Computed values

| Crystal | Space group | Case | Theory | Remark | Result | experimental value |
|---|---|---|---|---|---|---|
| Lu₂Ba₂O₅ | Ima2, no. 46 | N dopant on an O site (site 1 of 3), 1 in 20 | DD-r2SCANH | - | computed max. energy gap near EF 3.445 eV; computed energy gap between occupied and unoccupied states 3.445 eV; net μ_spin per cell 1 Bohr magnetons; largest local spin magnetic moment μ_spin 0.772 Bohr magnetons | - |
| Bi₂SrS₄ | R3̄m, no. 166 | - | HSE06+D3(BJ) | - | computed max. energy gap near EF 1.770 eV; computed energy gap between occupied and unoccupied states 1.770 eV | - |
| columbite titanium dioxide | - | Ge dopant on a Ti site, 1 in 8 | DFT (PBEsol) | - | computed max. energy gap near EF 2.358 eV; computed energy gap between occupied and unoccupied states 2.358 eV | TiO2 (Pbcn): band gap 3.18 eV (powder, nanostructure, valence-loss EELS and UV-VIS diffuse reflectance) |
| monazite-type calcium selenate | P2₁/c, no. 14 | neutral interstitial Li atom, 24-atom cell | B3LYP | doubtful | computed max. energy gap near EF 2.627 eV | - |
| stannite copper zinc germanium sulfide | - | - | vdW-DF-cx | - | computed max. energy gap near EF 0.584 eV; computed energy gap between occupied and unoccupied states 0.584 eV | band gap 2.25 eV (stannite, 300 K, direct) |
| Ge11Si5 | Cm | Sb substituting for Ge (site 8 of 11), 1 in 33 | HSE06 hybrid DFT | doubtful | computed max. energy gap near EF 0.806 eV | - |
| Mg5CuO6 | C2/m | Au substituting for Cu, 1 in 4 | r2SCAN+rVV10 | - | computed max. energy gap near EF 1.769 eV; computed energy gap between occupied and unoccupied states 0.564 eV | - |
| ScY₂N₃ | Cmc2₁, no. 36 | - | DD-RSH-CAM | - | computed max. energy gap near EF 2.304 eV; computed energy gap between occupied and unoccupied states 2.304 eV | - |
| B6P5Sb | Cm | S substituting for P (site 4 of 5), 1 in 10 | HSE06 hybrid DFT | - | computed max. energy gap near EF 0.829 eV; computed energy gap between occupied and unoccupied states 0.000 eV | - |
| thallium carbonate (Tl₂CO₃) | C2/m, no. 12 | - | optB86b-vdW | - | computed max. energy gap near EF 2.912 eV; computed energy gap between occupied and unoccupied states 2.912 eV | - |
| Ag₃PSe₄ | Pmn2₁, no. 31 | Ga dopant on a P site, 1 in 4 | DFT (PBEsol) | - | computed max. energy gap near EF 0.413 eV; computed energy gap between occupied and unoccupied states 0.000 eV | - |
| NbNa₃S₂Se₂ | Fmm2, no. 42 | Bi dopant on a Se site, 1 in 8 | DD-RSH-CAM | doubtful | computed max. energy gap near EF 1.179 eV | - |
| Cd₄Mg₂S₃Se₃ | P3m1, no. 156 | neutral native Se interstitial, 36-atom cell | HSE06 hybrid DFT | - | computed max. energy gap near EF 1.269 eV; computed energy gap between occupied and unoccupied states 1.269 eV | - |
| NaBH₃ | P1̄, no. 2 | - | PBEsol+D3 | - | computed max. energy gap near EF 4.660 eV; computed energy gap between occupied and unoccupied states 4.660 eV | - |
| InGa2Al3Sb6 | Cm | - | PBEsol+D3(BJ) | - | computed max. energy gap near EF 0.301 eV; computed energy gap between occupied and unoccupied states 0.301 eV | - |
| Al₂InNP₂ | Imm2, no. 44 | Ge dopant on an In site, 1 in 5 | HSE06 hybrid DFT | - | computed max. energy gap near EF 1.286 eV; computed energy gap between occupied and unoccupied states 0.000 eV | - |
| BiCa₂I | R3̄m, no. 166 | - | HSE06 hybrid DFT | - | computed max. energy gap near EF 1.663 eV; computed energy gap between occupied and unoccupied states 1.663 eV | - |
| Bi₂SrO₄ | C2/m, no. 12 | Ca dopant on a Sr site, 1 in 4 | HSE06+D3(BJ) | - | computed max. energy gap near EF 3.749 eV; computed energy gap between occupied and unoccupied states 3.749 eV | - |
| zinc aluminate spinel | - | - | MS2 | - | computed max. energy gap near EF 4.303 eV; computed energy gap between occupied and unoccupied states 4.303 eV | - |
| CsH₄MnO₂F₄ | C2/c, no. 15 | neutral F vacancy (site 2 of 2), 24-atom cell | HSE06 hybrid DFT | doubtful | computed max. energy gap near EF 1.996 eV | - |
| Al₄Ga₃N₇ | C2/m, no. 12 | - | DFT-LDA | - | computed max. energy gap near EF 1.843 eV; computed energy gap between occupied and unoccupied states 1.843 eV | - |
| CaB₂N₃H₁₃ | P2₁/c, no. 14 | - | DD-PBE0 | - | computed max. energy gap near EF 7.962 eV; computed energy gap between occupied and unoccupied states 7.962 eV | - |
| rhombohedral cadmium metastannate | - | - | Hartree-Fock | - | computed max. energy gap near EF 11.42 eV; computed energy gap between occupied and unoccupied states 11.42 eV | band gap 3.07 eV (ilmenite) |
| RhKSe₂ | R3m, no. 160 | - | revTPSS | - | computed max. energy gap near EF 0.872 eV; computed energy gap between occupied and unoccupied states 0.872 eV | - |